Task: estimate the MS2 result for Zn2GeO4 [R-3].
Answer: lattice parameter a 14.259 angstrom and lattice constant c 9.516 angstrom
In experiments on it, a = 14.27, c = 9.581 Å (diffraction).